crystal; space group; lab value; method; remark; calculated bandgap energy [eV]
Li4FeSbTe2O12; No. 1; -; HSE06 hybrid DFT; -; 3.39
NaTlWS4; No. 11; -; HSE06 hybrid DFT; -; 2.61
SrZnO2; No. 152; SrZnO2 (Pnma): band gap = 3.95 eV (nanostructure, optical absorption edge); HSE06 hybrid DFT; -; 3.85
YNiZn4; No. 187; -; r2SCAN meta-GGA; -; 0.00
PbMoO3(SeO3); P-1; -; HSE06 hybrid DFT; -; 3.14
FeAl2Se3S; No. 1; -; HSE06 hybrid DFT; -; 2.91
La3Mg2Sb3O14; R-3m; -; HSE06 hybrid DFT; -; 4.64
Ca2Cu(Te2O4F2)(TeO3)2; No. 2; -; HSE06 hybrid DFT; -; 4.05
Sr2IrSn2; C2/m; -; r2SCAN meta-GGA; -; 0.00
NaTbP2S6; No. 2; -; HSE06 hybrid DFT; 4f levels left out; 3.57
La3Ga5NbO14; No. 5; -; HSE06 hybrid DFT; -; 1.89
C8H6O4; No. 14; -; HSE06 hybrid DFT; -; 3.65
Ba3CdTi2O8; No. 164; -; HSE06 hybrid DFT; -; 5.55
C8H12Ag2FeN4O2S2; No. 14; -; HSE06 hybrid DFT; -; 3.16
RbNa2Si17; No. 227; -; HSE06 hybrid DFT; -; 0.00
Rb2Bi2S3F2; No. 12; -; HSE06 hybrid DFT; -; 2.13
Ba3U2VO9; P-3m1; -; r2SCAN+U; -; 0.96
Tl2ReF6; No. 164; -; HSE06 hybrid DFT; -; 4.04
K6HgSe4; P63mc; -; HSE06 hybrid DFT; -; 2.25
K3NaPd2F9; No. 164; -; HSE06 hybrid DFT; -; 1.32
Rb3NpCl7; No. 8; -; HSE06 hybrid DFT; -; 2.96
FePd14Pt; No. 38; -; HSE06 hybrid DFT; -; 0.00
TlCrMo2O8; No. 62; -; HSE06 hybrid DFT; -; 4.25
Na4Rh3TcS8; R-3m; -; HSE06 hybrid DFT; -; 0.95
K2CaP2O6; No. 12; -; HSE06 hybrid DFT; -; 6.57
CaEuNCl; No. 160; -; r2SCAN meta-GGA; -; 0.11
MnTaTe5; No. 63; -; HSE06 hybrid DFT; -; 0.00
MnNbO4; No. 119; -; HSE06 hybrid DFT; -; 1.40
TiRuRh2; P4/mmm; -; HSE06 hybrid DFT; -; 0.00
Ca3CoN3; P63/m; -; r2SCAN meta-GGA; -; 0.90
BaRhIrSb2; No. 119; -; r2SCAN+rVV10; -; 0.00
Pm2UO6; No. 71; -; HSE06 hybrid DFT; 4f levels left out; 3.12